Simulation summary

Ba3Al2Se6 (I4/mmm, tetragonal) | MACE-MPA-0 (machine-learned potential) | volume per atom 29.9 A^3/atom
Sc6O (P-31m, trigonal), -1.2% biaxial strain in the (0001) plane | r2SCAN | volume per atom 20.7 A^3/atom
W5Ta (P4/mmm, tetragonal), -2% biaxial strain in the (001) plane | PBEsol | volume per atom 15.6 A^3/atom
Y4P3Bi (Cmmm, orthorhombic) | PBEsol | volume per atom 23.9 A^3/atom
CdCuO2 (I-42d, tetragonal) | PBEsol | volume per atom 13.6 A^3/atom
Au2Ag3 (R-3m, rhombohedral) | r2SCAN | volume per atom 17.4 A^3/atom
TiPt2Al4 (R-3m, rhombohedral), -1.5% biaxial strain in the (11-20) plane | SevenNet-l3i5 (machine-learned potential) | volume per atom 15.7 A^3/atom
anhydrous phase B (Mg14Si5O24) | AM05 | volume per atom 10.0 A^3/atom; vs lab value: volume 9.72 Å³/atom (diffraction)
Ti5Zn3 (Cmmm, orthorhombic) | PBEsol | volume per atom 15.3 A^3/atom
Ti3V3Ir2 (R32) | HSE06 | volume per atom 14.3 A^3/atom
RuSn2 (I4/mcm, tetragonal), -1.6% uniaxial strain along [100] | PBEsol | volume per atom 19.1 A^3/atom; vs lab value: unstrained RuSn2 (I4/mcm): volume 19.37 Å³/atom (diffraction)
Ga2SSe2 (P-3m1, trigonal) | LDA | volume per atom 20.3 A^3/atom